Simulation summary

crystal  space group  system  method  V/N [Å3/atom]  experimental value
LT-LiCoO₂  -  -  r²SCAN+U  7.9  LiCoO2 (R-3m): volume 8.04 Å³/atom (298 K, diffraction)
MnFeSi₅  P2₁/m  -  r2SCAN  13.6  -
Cs₂KScF₆  Fm3̄m  -  r2SCAN  19.3  -
Ba₂Ni₂TeIO₁₂  P312  -  r²SCAN+U  14.5  -
YAl3Se6  P-31m  -  r²SCAN+rVV10  25.8  -
Li₂CuVO₄  Pmn2₁  -  r²SCAN+U  10.8  -
NiCuAuSe  Immm  no spin  r²SCAN+rVV10  14.8  -
Ir2PdGe  P4/mbm  -  r2SCAN  14.5  -
Fe₃Ni₃Sb₄  P4̄m2  -  r²SCAN+rVV10  17.2  -
YCu₃Ru₄O₁₂  Im3̄  -  r²SCAN+U  10.3  -
SrRhAl  P6̄m2  -  r2SCAN  24.3  -
ordered In₀.₂₅Al₀.₇₅P  P4̄3m  -  r2SCAN  21.7  -